We ran WC on GdN [Fm-3m] (at 12 GPa) and found that its theoretical band gap is 0.00 eV. In experiments on GdN (Fm-3m), the band gap is 0.95 eV (film, 95 nm, optical absorption).
We ran vdW-DF-C09 on Hf1 S4 V1 [No. 187] ((10-10)-layered antiferromagnetic order) and found that its theoretical band gap is 0.00 eV.
When Ge1 Si5 [No. 156] (+2% (0001) biaxial strain, out-of-plane dimension fixed) is calculated with HSE06@PBE, the theoretical band gap is 0.93 eV.
When ordered In0.5Ga0.5P [No. 156] (+1.6% (0001) biaxial strain, out-of-plane dimension fixed) is calculated with HSE06@PBE, the theoretical band gap is 1.21 eV. In the lab, unstrained In0.5Ga0.5P (phase not stated) shows a band gap of 1.8 eV.